Simulation summary

AlB₂N₂P (space group I4̄m2), biaxially strained by +1.2% in the (001) plane; PBEsol; harmonic average of the effective mass of holes over crystal directions 0.384 m_e; Voigt–Reuss–Hill shear modulus 161.4 GPa; VRH Young's modulus 383.1 GPa; elastic stiffness coefficient c11 443.5 GPa; elastic stiffness coefficient c12 29.47 GPa
CaCP₂ (space group R3̄m); LDA; harmonic average of the effective mass of holes over crystal directions 0.153 m_e; elastic stiffness coefficient c11 38.01 GPa; elastic stiffness coefficient c12 31.75 GPa; elastic stiffness coefficient c13 33.87 GPa; elastic stiffness coefficient c33 76.93 GPa
GaAlP2 (space group R3m), on the lattice of GaAlAs2; vdW-DF-cx; harmonic average of the effective mass of holes over crystal directions 0.214 m_e
K₂Te (space group Fm3̄m), biaxially strained by +1% in the (001) plane; PBEsol (remark: doubtful); harmonic average of the effective mass of holes over crystal directions 2.391 m_e
3C-SiC (space group F4̄3m), 10 GPa; SCAN; harmonic average of the effective mass of holes over crystal directions 0.488 m_e [observed: SiC (3C, F-43m) at ambient pressure: hole mass = 0.45 m_e]
Ruddlesden-Popper Ba2SnO4 (space group I4/mmm), +0.8% uniaxial strain along [001]; PBEsol (remark: doubtful); harmonic average of the effective mass of holes over crystal directions 1.723 m_e
B3P2Sb (space group I-4m2); TASK; harmonic average of the effective mass of holes over crystal directions 0.214 m_e
NaNCO (space group R3m); PW91; harmonic average of the effective mass of holes over crystal directions 2.655 m_e
Li3Sb (space group Fm-3m), -0.8% uniaxial strain along [110]; PBE; harmonic average of the effective mass of holes over crystal directions 0.279 m_e
zinc-blende BeSe (space group F-43m); PBE; harmonic average of the effective mass of holes over crystal directions 0.344 m_e
alpha-rhombohedral B; PW91; harmonic average of the effective mass of holes over crystal directions 0.284 m_e [observed: B (β-rhombohedral, R-3m): hole mass = 1.8 m_e]
marcasite-type OsP₂; PBEsol (remark: doubtful); harmonic average of the effective mass of holes over crystal directions 0.783 m_e
B6P (space group R-3m); vdW-DF-C09; harmonic average of the effective mass of holes over crystal directions 0.740 m_e
CaZn₂As₂ (space group P3̄m1); PBEsol; harmonic average of the effective mass of holes over crystal directions 0.142 m_e
elpasolite Cs₂AgSbCl₆, ε_biax = +3.6% in the (111) plane, all other strains zero; PBEsol; harmonic average of the effective mass of holes over crystal directions 0.423 m_e; energy relative to the unstrained structure 13.55 meV/atom; direction-averaged in-plane stress σip (positive for tension) 1.957 GPa
CdAs2 (space group I4122), at 1.5 GPa; WC (remark: doubtful: the gap is so narrow that the bands may be inverted); harmonic average of the effective mass of holes over crystal directions 0.160 m_e [observed: CdAs2 (I4122) at ambient pressure: hole mass = 0.094 m_e (along c, cyclotron resonance)]